{"formula": "SrAs", "sg": "P-6m2", "xc": "r2SCAN+rVV10", "nearest neighbours (As–As) [Å]": 2.63, "nearest neighbours (Sr–As) [Å]": 3.09}
{"formula": "WSb2O6", "sg": "P2_1, No. 4", "xc": "DFT (r2SCAN)", "r2SCAN gap without the coupling [eV]": 2.05, "expt.": "WSb2O6 (P-1): band gap = 2.42 eV (nanostructure, UV-vis absorption edge of a suspension)"}
{"formula": "LiAg2Cl4", "sg": "Imma, No. 74", "xc": "r2SCAN shifted to the HSE06 gap", "refractive index at long wavelengths": 2.82, "electronic permittivity": 7.93, "refractive index at 589 nm": 1.15, "birefringence at long wavelengths": 0.381, "birefringence at 589 nm": 0.867, "onset of direct absorption at 1 per μm [eV]": 0.96}
{"formula": "Ca2AuIn8", "sg": "P4/mmm, No. 123", "xc": "DFT (r2SCAN)", "shear modulus [GPa]": 19.8, "Young's modulus [GPa]": 52.2, "Poisson ratio": 0.32, "density [g/cm³]": 7.17, "hydrostatic bulk modulus [GPa]": 48.0, "universal anisotropy index": 0.17}